DFT results

With DFT (PBEsol), we obtain for Br5 Cl1 Pt1 Ra1 [No. 8] a hole eff. mass (directional harmonic avg.) of 1.362 m₀ and a RaPtCl₆–RaPtBr₆ mixing energy (R-3m endmembers as reference) of 2.645 meV/atom. With DFT (PBEsol), we obtain for Cu2 Mg1 S2 Se2 Si1 [No. 42] a computed width of the largest electronic gap close to EF of 1.206 eV and a computed energy of the lowest unoccupied state relative to the highest occupied state of 1.206 eV. Calculations on Fe2Ir2Mn2AlGa [P-4m2] with OFR2 yield a density of states N(E) averaged over approximately EF ± 0.4 eV of 0.756 states/eV per atom, a spin polarization near the Fermi level of -31.92 % and a largest single-site spin moment (m_max) of 3.092 μB. Calculations on Cl3 Co1 Tl1(10-10) surface [No. 194] (thickness t = 5.9 Å) with HSE06 hybrid DFT yield a magnetic moment of 0.60 μB per atom. Calculations on a Ga atom occupying a Cu lattice site (site 2 of 2) in enargite-type Cu₃SbS₄ (1 in every 12 substituted) with HSE06 hybrid DFT (remark: doubtful: the average over energy may be far from the value at the Fermi level itself, and can even change the other way) yield a density of states N(E) averaged over approximately EF ± 0.4 eV of 0.019 states/eV per atom. With r2SCAN meta-GGA, we obtain for ordered Cd₀.₂Hg₀.₈Se₀.₃S₀.₅Te₀.₂ [No. 5] a volume per atom of 28.7 Å³ per atom. Calculations on ordered BeSn₀.₅Si₀.₅Sb₂ [No. 82] with PET-MAD-S 1.6 (machine-learned potential) yield a bulk elastic modulus of 56 GPa. Calculations on Hf1 Mo4 Ta5(1 0 1) surface [No. 123] (thickness t = 9.5 Å) with DFT (PBEsol) yield a specific surface energy of 3.13 J m⁻². Calculations on a neutral vacant In site in Ag5 In1 Sn1 [No. 123] (supercell of 28 atoms) with DFT (PBEsol) (remark: doubtful) yield a density of states N(E) averaged over approximately EF ± 0.4 eV of 0.365 states/eV per atom. Calculations on Al3 Sc1 Te6 [No. 146] with optB88-vdW (remark: doubtful: it includes the strain energy of another functional's geometry) yield a Sc₂Te₃–Al₂Te₃ mixing energy (R-3 endmembers as reference) of 27.86 meV/atom. Calculations on ordered Cd₀.₇₅Zn₀.₂₅S₀.₇₅Se₀.₂₅(0 1 0) surface [No. 8] (thickness t = 8.1 Å) with r2SCAN meta-GGA yield an ionization energy of 6.31 eV. Calculations on Hf1 O2 [No. 29] with HSE06 hybrid DFT yield a computed direct gap Eg,dir of 6.351 eV. In experiments on Hf1 O2 (monoclinic, P21/c), the smallest direct gap is 5.61 eV (powder, 300 K, diffuse reflectance). Calculations on Nb1 Pd1 Si1 [No. 189] with PET-OMat-S (machine-learned potential) (remark: without LO-TO splitting) yield a maximum zone-center phonon frequency (no LO-TO splitting) of 348 cm^-1. With mBEEF, we obtain for Hf2Zr5C7 [R-3m] a density of states N(E) averaged over approximately EF ± 0.4 eV of 0.136 states/eV per atom. Calculations on a 2D slab of S1 Sb2 Se1 Te1 [No. 12] (1L) with DFT-LDA yield an E_vac − E_CBM of 4.77 eV. With DFT (PBEsol), we obtain for Cd2 Hg1 Te3 [No. 36] a polycrystalline shear modulus in the Voigt-Reuss-Hill approximation of 13.74 GPa, a polycrystalline Young's modulus (Hill) of 37.12 GPa, a CdTe–HgTe mixing energy (P63mc endmembers as reference) of 3.660 meV/atom, a ν (Hill average) of 0.351, a vL (polycrystal) of 3.031 km/s and a polycrystalline shear wave velocity of 1.453 km/s. With r2SCAN meta-GGA, we obtain for a Ru atom occupying a Fe lattice site (8-fold site) in η-Fe₅Si₃ (1 in every 20 substituted) a density of states N(E) averaged over approximately EF ± 0.4 eV of 0.693 states/eV per atom, a spin polarization near the Fermi level of -61.09 %, a total magnetization of the cell of 37.31 μB and a largest single-site spin moment (m_max) of 2.360 μB. With HSE06 hybrid DFT, we obtain for Ga substituting for Al (14-fold site) in PtNi2Al3 [P4/mmm] (1 in 12) (remark: doubtful: it includes the strain energy of another functional's geometry) a substitutional energy of 0.54 eV. With DFT (PBEsol), we obtain for Ca substituting for Pb (3-fold site) in Pb3O4 [P42/mbc] (1 in 12) a computed width of the largest electronic gap close to EF of 1.170 eV and a computed energy of the lowest unoccupied state relative to the highest occupied state of 1.170 eV. As measured, undoped Pb3O4 (red lead, P42/mbc) has a band gap of 2.25 eV. Calculations on a (001)-oriented film of Co4 Fe3 (approx. thickness: 10 Å, orientation: {100} (parent cubic basis), substitution: Pd for outermost Co) with r2SCAN meta-GGA yield an electron work function of 4.79 eV. Calculations on trigonal K₂SiH₆(11-20) surface (thickness t = 7.9 Å) with r2SCAN meta-GGA yield a computed electronic band gap of 1.83 eV. Calculations on Mg6 S1 Se5(0 1 0) surface [No. 12] (thickness t = 11.5 Å) with DFT (PBEsol) yield an ionization energy of 5.02 eV. With HSE06 hybrid DFT, we obtain for Rb1 Sb1 Sr1(1 0 0) surface [No. 129] (thickness t = 14.0 Å) an ionization energy of 3.53 eV. Calculations on Ti substituting for Nb in Nb2MoCo [Fm-3m] (1 in 16) with DFT (PBEsol) yield a unit-cell edge length a of 6.228 Å, an average of the 8 shortest interatomic distances from the doping site of 2.682 Å and a volume change per atom of -0.532 %. With DD-r2SCANH, we obtain for O3 P1 Y3 [No. 2] a computed width of the largest electronic gap close to EF of 2.502 eV and a computed energy of the lowest unoccupied state relative to the highest occupied state of 2.502 eV. Calculations on La1 O6 Pb1 Sb1(11-20) surface [No. 149] (thickness t = 10.9 Å) with r2SCAN+rVV10 (remark: doubtful: it includes the strain energy of another functional's geometry) yield a specific surface energy of 1.35 J m⁻². With optPBE-vdW, we obtain for Ga1 In5 S3 Se3 [No. 8] (remark: doubtful: it includes the strain energy of another functional's geometry) an E_form of -0.56 eV atom⁻¹. With r2SCAN meta-GGA, we obtain for a neutral Ta-on-V antisite in Ta2VFe3 [R-3m] (24-atom cell) (remark: doubtful) an avg. 1NN radial relaxation around the defect (+ outward, − inward) of 0.052 Å and a largest atomic shift in the host crystal of 0.054 Å. With r2SCAN meta-GGA, we obtain for a Sb atom occupying a Mg lattice site (site 1 of 3) in Mg3 Mo1 O6 [No. 146] (1 in every 21 substituted) (remark: doubtful) a largest single-site spin moment (m_max) of 0.540 μB. With SG4, we obtain for Mg1 Sb2 Sn2(1 0 0) surface [No. 36] (thickness t = 9.5 Å) an electron work function of 3.84 eV. With r2SCAN+D3(BJ), we obtain for BSe [Fmm2] a volume per atom of 16.4 Å³ per atom. Calculations on Magnéli phase Ti₆O₁₁ with r2SCAN meta-GGA yield a unit-cell edge length a of 5.558 Å, a unit-cell parameter b of 7.114 Å and a unit cell dimension c of 9.721 Å. Experimentally, it has a = 5.552 Å (X-ray diffraction, on the paper's own axes).